Simulation summary

With GGA-PBEsol, we obtain for CoNi$_{11}$In$_{6}$ (Cm) an atomic volume of 13.9 A^3/atom.
Calculations on beta-AgVO$_{3}$ (Cm) with r²SCAN yield an atomic volume of 12.5 A^3/atom. In the lab, AgVO3 (C2/c) shows a volume of 14.08 Å³/atom (diffraction).
With rev-vdW-DF2, we obtain for AuCN (P6mm) an atomic volume of 17.0 A^3/atom.
Calculations on Mn2TeO6 (P42/mnm) with GGA-PBE yield an atomic volume of 10.9 A^3/atom.